Simulation summary

EuMgPd (space group Pnma)
functional: PBE
cell volume per atom: 23.7 Å³/atom
measured: volume = 23.96 Å³/atom (diffraction)